Computed values

TlSbP₂S₆ in P2₁, #4, cadmium dopant on a thallium site, on 1 of 4 sublattice sites
functional: HSEsol
calculated max. energy gap near E_F: 1.372 eV
calculated gap between the highest occupied and lowest unoccupied levels: 1.372 eV
total spin magnetic moment of the cell: 1 μ_B
highest spin magnetic moment among all atomic sites: 0.333 μ_B
lab value: undoped TlSbP2S6 (P21): band gap 2.34 eV (powder, diffuse reflectance)

NaAu3ZrTe4 in P-43m
functional: DD-PBE0
calculated max. energy gap near E_F: 1.265 eV
calculated gap between the highest occupied and lowest unoccupied levels: 1.265 eV

NbSe2I2, neutral Se vacancy (site 1 of 2) in a sheet, 30-atom cell
functional: HSE12
calculated max. energy gap near E_F: 2.419 eV
calculated gap between the highest occupied and lowest unoccupied levels: 2.419 eV

NaLaNiWO₆ in P2₁/m, #11
functional: r²SCAN0
calculated max. energy gap near E_F: 5.332 eV
calculated gap between the highest occupied and lowest unoccupied levels: 5.332 eV
highest spin magnetic moment among all atomic sites: 1.786 μ_B

BaCuPS₄ in I4̄, #82
functional: hybrid DFT (HSE06)
calculated max. energy gap near E_F: 3.395 eV
calculated gap between the highest occupied and lowest unoccupied levels: 3.395 eV

CaMgS2O8 in P-3m1, Au substituting for Mg, 1 in 6
functional: DFT (r2SCAN)
calculated max. energy gap near E_F: 3.917 eV
calculated gap between the highest occupied and lowest unoccupied levels: 0.000 eV

β-In₂S₃, lead dopant on an indium site (site 2 of 3), on 1 of 16 sublattice sites
functional: hybrid DFT (HSE06)
calculated max. energy gap near E_F: 0.576 eV
calculated gap between the highest occupied and lowest unoccupied levels: 0.000 eV
lab value: undoped In2S3 (I41/amd): band gap 2.12 eV (powder, optical characterisation)

KBa2BiO in P4/mmm, neutral K vacancy, 40-atom cell
functional: hybrid DFT (HSE06)
calculated max. energy gap near E_F: 0.756 eV
calculated gap between the highest occupied and lowest unoccupied levels: 0.000 eV

BaSrZnWO₆ in F4̄3m, #216
functional: hybrid DFT (HSE06)
calculated max. energy gap near E_F: 4.519 eV
calculated gap between the highest occupied and lowest unoccupied levels: 4.519 eV
lab value: BaSrZnWO6 (Fm-3m): band gap 3.5 eV (powder, 295 K, diffuse reflectance)

KLi₆TaO₆ in R3̄m, #166, neutral missing tantalum atom, supercell size: 56 atoms
functional: hybrid DFT (HSE06)
calculated max. energy gap near E_F: 3.560 eV
calculated gap between the highest occupied and lowest unoccupied levels: 1.193 eV
total spin magnetic moment of the cell: 5 μ_B
highest spin magnetic moment among all atomic sites: 0.706 μ_B

ordered CdS₀.₂₅Te₀.₇₅ in Pmm2, #25, bromine dopant on a sulfur site, on 1 of 4 sublattice sites
functional: hybrid DFT (HSE06)
calculated max. energy gap near E_F: 1.241 eV
calculated gap between the highest occupied and lowest unoccupied levels: 0.000 eV

ordered GaTe₀.₃₇₅Se₀.₅S₀.₁₂₅ in P1, #1
functional: HSE06+D3(BJ)
calculated max. energy gap near E_F: 1.364 eV
calculated gap between the highest occupied and lowest unoccupied levels: 1.364 eV